| crystal | symmetry | system | functional | remark | result | expt. |
|---|---|---|---|---|---|---|
| Ba₂Ag(PO₄)₂ | C2/m | - | r2SCAN+rVV10 | - | magnetic moment per atom 0.00 Bohr magnetons per atom | - |
| Ca₄Fe₃CrO₁₀ | P2₁/c | - | r2SCAN+U | - | bulk modulus K 141 GPa | - |
| YAg₃Te₃ | R3̄ | - | r2SCAN+rVV10 | - | formation enthalpy -0.64 eV per atom | - |
| Ba₂SrTeO₆ | R3̄ | - | HSE06 | - | magnetic moment per atom 0.00 Bohr magnetons per atom | - |
| RbNd₂CuS₄ | Cmcm | V_{S} (q = 0) | r2SCAN+rVV10 | 4f moments left out | net magnetic moment of the vacancy supercell relative to the pristine supercell 0.00 μB | - |
| SrNi₂Cd | Pmma | - | PBEsol | - | average volume per atom 19.0 Å³ per atom | - |
| ZnGa₂GeN₄ | I4̄2m | start: r²SCAN | GW (G0W0 from r2SCAN) | - | theoretical bandgap energy 3.25 eV | ZnGa2GeN4 (alloy, P63mc): band gap 3.02 eV |
| Al2SeS2 | Cc | - | r2SCAN+rVV10 | - | formation enthalpy -1.15 eV per atom | - |
| Hg₇CdZn₂₄S₃₂ | Cm | - | r2SCANh | - | average volume per atom 21.0 Å³ per atom | - |
| Ni₁₆ZrTi₇O₃₂ | P4̄3m | - | HSE06 | the magnetic order is undecided | maximum on-site magnetic moment 1.71 μB; magnetization 0.64 T; energetic preference for ferromagnetism over the lowest-lying alternative ordering 1 meV per magnetic atom | - |
| Hf6C5 | C2/m | interstitial N | r2SCAN | - | binding energy Eb of one inserted N atom 3.87 eV; volume change on inserting one N atom -2.3 Å^3; M_tot(host cell + one N atom) − M_tot(host cell) 0.00 μB | - |
| WMnP₂ | P6₃/mmc | - | r2SCAN | - | shear modulus G 120 GPa; Young's modulus of elasticity 284 GPa | - |
| ZnIn₂SnO₆ | R3 | - | HSE06 | - | theoretical bandgap energy 3.00 eV | - |
| Pd₂AuHg | Fm3̄m | (211) slab | RPBE | - | electron work function 4.62 eV | - |
| Hf₂V₃Co | R3̄m | (112̄0) slab, non-spin-polarized | r2SCAN | - | electron work function 3.82 eV | - |
| Pd₈GeSe₁₅O₄₀ | P1 | - | HSE06+D3 | - | formation enthalpy -0.66 eV per atom | - |
| Cu₇InP₁₆ | P1 | - | r2SCAN | - | magnetic moment per atom 0.00 Bohr magnetons per atom | - |
| Sr₃Ga₂O₆ | I4/mmm | - | the study of doping limits (r2SCAN, against HSE06's band edges) | - | E_CBM − E_pin for n-type doping -0.08 eV; p-type doping limit above the VBM 0.84 eV | - |
| Sc₂Ta₃Ge₄ | Pnma | (101) slab | r2SCAN | - | surface energy σ 1.70 J/m2 | - |
| LiLa₃Te₄ | I4/mmm | - | r2SCAN+rVV10 | - | theoretical bandgap energy 0.00 eV | - |
| MoPd₁₂ | Im3̄ | - | r2SCAN | - | theoretical bandgap energy 0.00 eV | - |
| dolomite-type SrSn(BO₃)₂ | R3̄ | (101̄4) slab | the study of adsorption in HSE06 (starting from r2SCAN's structures) | - | adsorption energy E_ads of CO calculated with the HSE06 hybrid functional -0.21 eV | - |
| inverse spinel nickel manganite | Imma | - | r2SCAN | - | bulk modulus K 183 GPa | NiMn2O4 (Fd-3m): bulk modulus 206 GPa |
| BeSnAsP | Cc | Li_{Be} | a hydrogen-like model (on r2SCAN's band mass) | a hydrogen-like estimate | EA − EV 0.03 eV; deepest defect level measured from the nearest band edge 0.03 eV | - |